Calculated properties

| Compound | Space group | Case | Functional | Remark | Highest zone-center phonon frequency [cm⁻¹] | measured |
|---|---|---|---|---|---|---|
| rhombohedral InTlNP | R3m | - | PET-MAD-S 1.6 (machine-learned potential) | without LO-TO splitting | 444 | - |
| cubic NiGdSb | - | - | DFT-r2SCAN | without LO-TO splitting | 164 | - |
| tetragonal Zr$_{3}$SrBa$_{2}$O$_{9}$ | P4/mmm | - | MACE-MPA-0 (machine-learned potential) | without LO-TO splitting | 775 | - |
| RuCoB2 | P21/m | - | MACE-MPA-0 (machine-learned potential) | without LO-TO splitting | 582 | - |
| zinc blende boron phosphide | - | +1.2% (110) biaxial strain | DFT-PBEsol | without LO-TO splitting | 801 | unstrained BP (zinc blende, F-43m): highest zone-centre phonon 794 cm⁻¹ (300 K, Raman scattering) |
| rhombohedral ScSb$_{3}$Se$_{4}$Te$_{2}$ | R3m | - | DFT (LDA) | without LO-TO splitting | 250 | - |
| orthorhombic ordered Sc$_{0.6}$In$_{0.4}$N | Immm | - | PET-OMat-S (machine-learned potential) | without LO-TO splitting | 582 | - |
| trigonal WMoInCsO$_{8}$ | P3m1 | - | CHGNet 0.3.0 (machine-learned potential) | without LO-TO splitting | 918 | - |
| tetragonal NbBiPb$_{2}$O$_{6}$ | P4/mmm | - | MACE-MPA-0 (machine-learned potential) | without LO-TO splitting | 690 | - |
| tetragonal AgTh$_{2}$ | I4/mcm | constrained to the Th$_{2}$In lattice | DFT-PBEsol | without LO-TO splitting | 125 | - |
| orthorhombic CsO (cesium peroxide) | Immm | at 2 gigapascals | DFT (LDA) | without LO-TO splitting | 868 | CsO (Immm) at ambient pressure: highest zone-centre phonon 742.5 cm⁻¹ (powder, Raman) |
| trigonal SbGaPAs | P3m1 | - | DFT-PBEsol | without LO-TO splitting | 378 | - |
| KScO2 | R-3m | +1.6% biaxial strain in the (0001) plane | DFT-PBE | without LO-TO splitting | 492 | - |
| hcp Sr | P63/mmc | - | DFT (LDA) | without LO-TO splitting | 112 | - |
| cubic ordered Zr$_{0.5}$Ti$_{0.5}$ | Pm$\bar{3}$m | constrained to the ZrRh lattice | PET-OMat-S (machine-learned potential) | without LO-TO splitting | 240 | - |
| tetragonal PbCaF$_{4}$ | P4/mmm | - | DFT-PBE | without LO-TO splitting | 352 | - |
| orthorhombic PbGeSiN$_{4}$ | I2$_{1}$2$_{1}$2$_{1}$ | - | PET-OMAD-S (machine-learned potential) | without LO-TO splitting | 862 | - |
| monoclinic FeCo$_{3}$ | C2/m | - | EAM (force field) | without LO-TO splitting | 307 | - |
| orthorhombic ordered Zr$_{0.25}$Hf$_{0.25}$Ti$_{0.5}$Si | Pmmm | - | PET-MAD-S 1.6 (machine-learned potential) | without LO-TO splitting | 363 | - |
| tetragonal AlTc$_{2}$ | I4/mmm | under uniaxial strain of -0.75% in the [001] direction | DFT-r2SCAN | without LO-TO splitting | 351 | - |
| zinc-blende InSb | F-43m | +1% uniaxial strain along [001] | DFT-PBE | without LO-TO splitting | 166 | unstrained InSb (F-43m): highest zone-centre phonon 179.5 cm⁻¹ (300 K, THz-TDS and far-FTIR reflectivity) |
| TiNbCu6 | Pmm2 | - | PET-OMAD-S (machine-learned potential) | without LO-TO splitting | 268 | - |
| wurtzite-derived zinc silicon nitride | - | -2% (010) biaxial strain | DFT-PBE | without LO-TO splitting | 938 | - |
| Sr2TiMnO6 | P4/mmm | - | PET-OMat-S (machine-learned potential) | not the ground state; without LO-TO splitting | 657 | - |
| tetragonal NbSiC$_{2}$ | P$\bar{4}$m2 | - | MACE-MPA-0 (machine-learned potential) | without LO-TO splitting | 515 | - |
| 2H-CuAlO2 | P63/mmc | at 12 GPa | DFT-PBEsol | without LO-TO splitting | 888 | CuAlO2 (delafossite, R-3m) at ambient pressure: highest zone-centre phonon 767 cm⁻¹ (powder, Raman spectroscopy) |
| Zn2SeTe | P3m1 | - | DFT (LDA) | without LO-TO splitting | 222 | - |
| In2GaAsSb2 | Imm2 | +3.6% biaxial strain in the (010) plane, other dimensions held | PET-OMat-S (machine-learned potential) | without LO-TO splitting | 185 | - |
| hexagonal Ga$_{2}$CuAgO$_{4}$ | P$\bar{6}$m2 | - | MACE-MPA-0 (machine-learned potential) | without LO-TO splitting | 660 | - |
| hexagonal ScN (scandium nitride) | P6$_{3}$mc | constrained to the InN lattice | DFT-PBE | without LO-TO splitting | 505 | ScN (Fm-3m): highest zone-centre phonon 340.7 cm⁻¹ (film, spectroscopic ellipsometry) |
| rhombohedral Mg2AsBr | R3m | at 8 GPa | DFT-r2SCAN | without LO-TO splitting | 387 | - |
| Pb2SSe | P4/nmm | +1.5% shear strain between [100] and [001] | DFT (LDA) | without LO-TO splitting | 184 | - |